Computed values

vdW-DF2 gives the (010) surface of Ca2PdCuAl4 (Amm2) (t_film = 8.3 Å) (remark: doubtful: it includes the strain energy of another functional's geometry) an E_surf of 0.91 J/m2. GGA-PBEsol gives Au3SnSb2 (Fmmm) a Debye temperature from elastic wave velocities of 162.7 K. r2SCAN+rVV10 predicts that a sheet of MnSnSe4 (C2/m) (2 layers) has an energy of cleavage of 0.32 J/m2. r²SCAN predicts that C_N in Zr3SnN (Cmcm) (sublattice concentration 1/6) has a lattice parameter a of 3.458 Å, a lattice parameter b of 11.86 Å, a c of 9.017 Å, an average of the 6 shortest interatomic distances from the doping site of 2.307 Å and a relative change in volume per atom of 0.594 %. LAK predicts that Ba2Pd4As2BiSb (Cmcm) has a density of states N(E) averaged over approximately EF ± 0.4 eV of 0.398 states/eV per atom. MS0 predicts that the (0001) surface of Ta4Mo (R-3m) (t_film = 14.1 Å) has a density of states N(E) averaged over approximately EF ± 0.2 eV of 1.169 states/eV per atom. When undoped MgMoO4 (C2/m) is measured, the band gap is 4.97 eV (single crystal, optical absorption edge). r²SCAN gives Pt_Mg (site 1 of 2) in β-MgMoO4 (sublattice concentration 1/8) a calculated largest energy gap near the Fermi level of 1.367 eV and a calculated E_LUMO − E_HOMO of 1.367 eV. PET-OMat-S (machine-learned potential) predicts that V4Mo2MnFe (Pmm2) has a ΔHf of -0.15 eV/atom. TASK gives a 2D slab of ThNI (P4/nmm) (1-layer) an EA of 2.46 eV. When Mg2GeO4 (spinel, Fd-3m) is measured, the optical gap is 5.1 eV (film, spectroscopic ellipsometry). PBE0-1/3 gives spinel Mg2GeO4 a calculated largest energy gap near the Fermi level of 6.825 eV and a calculated E_LUMO − E_HOMO of 6.825 eV. HSE predicts that Ru_La⁰ in LaYRu2Zn (Imm2) (supercell size: 30 atoms) has a density of states N(E) averaged over approximately EF ± 0.4 eV of 0.514 states/eV per atom. GGA-PBEsol predicts that the (010) surface of MgSc5Se6 (C2/m) (t_film = 5.7 Å) has an E_surf of 1.00 J/m2. DFT-LDA predicts that the (10-10) surface of Sc3AgIn2 (P-3m1) (t_film = 12.8 Å) has a work function Φ of 3.41 eV. HSE predicts that Mg2Al3GaO8 (R-3m) has a Debye temperature from elastic wave velocities of 784.1 K. vdW-DF-C09 predicts that the (10-11) surface of Hf2CN4 (P-3m1) (t_film = 8.5 Å) has a calculated minimum direct band gap of 2.819 eV. HSE gives Ca3Mg4Sc (P4/mmm) a density of states N(E) averaged over approximately EF ± 0.2 eV of 0.691 states/eV per atom. HSE gives V_Sb⁰ (site 2 of 2) in In7P2As2Sb3 (I-4m2) (28-atom host supercell, chemical potentials taken from the elemental phases) (remark: doubtful: it includes the strain energy of another functional's geometry) a defect formation enthalpy ΔHf of 2.60 eV. GGA-PBEsol gives V_Se⁰ in shandite Co3Sn2Se2 (R-3m) (supercell size: 28 atoms) a density of states N(E) averaged over approximately EF ± 0.4 eV of 0.707 states/eV per atom, a spin polarization P close to the Fermi level of -1.63 %, a total spin moment ms of the cell of 3.622 μB and a largest on-site spin moment of 0.767 μB. r²SCAN predicts that the (11-20) surface of BaNiGa2 (R-3m) (t_film = 8.3 Å) has a mean nearest-neighbour distance of 2.651 Å, a vertical distance between the film's topmost and bottommost nuclei of 7.043 Å and a minimum interatomic distance of 2.378 Å. GGA-PBEsol predicts that NbCo3 (R-3m) (remark: without LO-TO splitting) has a maximum zone-center phonon frequency (no LO-TO splitting) of 295 1/cm. HSE gives the (100) surface of H2V2O5 (C2/m) (17.9 Å film) (remark: doubtful: it includes the strain energy of another functional's geometry) an E_surf of 0.58 J/m2. HSE gives the (100) surface of CaAg2GeS4 (I222) (t_film = 6.8 Å) an ionization potential (IP) of 6.44 eV. r2SCAN+SOC predicts that Ag3Sn4 (C2/m) has a density of states N(E) averaged over approximately EF ± 0.2 eV of 0.367 states/eV per atom. HSE predicts that V_As⁰ (3-fold site) in Ba3Au2Zn2As4 (P-3m1) (supercell size: 33 atoms) (remark: doubtful: the moment doesn't fit the electron count, so bands are partly filled on this k-mesh) has a calculated E_LUMO − E_HOMO of 0.000 eV, a total spin moment ms of the cell of 1.504 μB and a largest on-site spin moment of 0.077 μB.